First-principles data

Formula & Symmetry & System & Functional & Calculated VBM–CBM gap [eV] & experiment \\
\hline
Co$_{2}$AgCu & I4/mmm & (100) surface plane, 5.3-Å-thick slab & HISS & 0.00 & - \\
Sr$_{3}$NBi & P6$_{3}$/mmc & (11$\bar{2}$0) surface plane, 7.2-Å-thick slab & HISS+SOC & 0.00 & bulk Sr3NBi (Pm-3m): band gap = 0.89 eV (powder, diffuse reflectance) \\
CrAsTe & Pca2$_{1}$ & - & HSE12 & 1.27 & - \\
tetragonal double perovskite strontium zinc tungstate & - & (100) surface plane, 5.5-Å-thick slab & HSE06 & 4.59 & - \\
Ca2CuFeO3Se & P4/nmm & (100) surface, 5.7 Å film & HSE06 & 0.00 & - \\
CsLiTiF$_{6}$ & P312 & - & r2SCAN & 5.41 & - \\
Co$_{2}$Pt$_{3}$Ni & P1 & - & PBEsol & 0.00 & - \\
MgSc$_{3}$In$_{2}$ & - & (110)-oriented film, approximately 8 Å thick, with Al on the outermost In sites & HSEsol & 0.00 & - \\